ZnH8C6O4 (P-1): theory against experiment

Volume
- calculated, r²SCAN+rVV10: 9.09 Å³/atom
- lab: 9.64 Å³/atom (120 K, diffraction)
- lab: 9.49 Å³/atom (120 K, diffraction)